First-principles data

Within PBEsol, KBaI2Br (space group No. 123) is found to have a density of 3.100 g/cm³, a mean distance to the nearest neighbour of 3.470 Å, a lattice constant a of 6.666 Å, a lattice constant c of 6.149 Å and a mean distance from the Ba site to its 6 nearest neighbours of 3.247 Å.
Within PW91, CdZnSnO4 (space group No. 26) (at 16 GPa) is found to have a volume of 11.2 Å³ per atom.
anti-Ruddlesden-Popper Sr4P2O (space group No. 139) was studied in PBE, where its electron effective mass equals 0.29 electron masses.
In2SeS (space group No. 187) was studied in PET-OMat-S+D3(BJ) (machine-learned potential), where its bulk modulus equals 28 GPa.
Within revPBE, In2AlGaO6 (space group No. 146) (remark: doubtful: it includes the strain energy of another functional's geometry) is found to have a formation energy of -1.78 eV per atom.
Within PBEsol, Ba2ZrTiO6 (space group P4/mmm) is found to have a lattice constant a of 4.094 Å, a lattice constant c of 8.117 Å, a density of 6.223 g/cm³ and a mean distance to the nearest neighbour of 2.168 Å.
Within PBEsol, Pb2SiSe4 (space group No. 14) is found to have a lattice constant a of 8.461 Å, a lattice constant b of 7.137 Å, a lattice constant c of 13.59 Å, a density of 6.453 g/cm³, a mean distance to the nearest neighbour of 2.469 Å and a β of the conventional cell of 107.9 °. Experiment gives it a = 8.567, b = 7.074, c = 13.616 Å (diffraction, on the paper's own axes).
Within PBE, LiBC (space group P63/mmc) is found to have a lowest optical phonon at the zone centre (negative if imaginary) of 170.9 cm⁻¹, a mean electronic relative permittivity of 11.70 and a long-wavelength refractive index (mean over directions) of 3.421.
Within rev-vdW-DF2, CrTaS4 (space group P-6m2) (+1.5% biaxial strain in the (0001) plane) is found to have a strain normal to the (0001) plane of -0.427 %.
Within LDA, Hg2HfSe4 (space group I-4) (remark: without LO-TO splitting) is found to have a highest zone-center phonon of 236 cm⁻¹.
Within PET-OMat-S (machine-learned potential), RuNiAl2 (space group No. 123) (+0.8% axial strain in the [001] direction) (remark: without LO-TO splitting) is found to have a highest zone-center phonon of 369 cm⁻¹.
AlScFe2O6 (space group No. 146) was studied in PBEsol (remark: doubtful), where its hole mass (harmonic mean over directions) equals 2.448 m_e.
Al2Zr2O7 (space group No. 12) (at 4 GPa) was studied in r²SCAN, where its electron effective mass equals 1.29 electron masses.
PbSe (space group No. 194) was studied in GFN1-xTB (tight binding), where its elastic Debye temperature equals 233.4 K. Experiment gives PbSe (Fm-3m) a Debye temperature of 138 K (200 K, calorimetric).
Pb4SnSe5 (space group No. 139) was studied in PET-OMAD-S (machine-learned potential), where its elastic constant C44 equals 9.76 GPa.
Within mBJ, Sn2CSiO8 (space group No. 5) ((100) biaxial strain, ε = +1%) is found to have a computed smallest direct gap of 4.431 eV.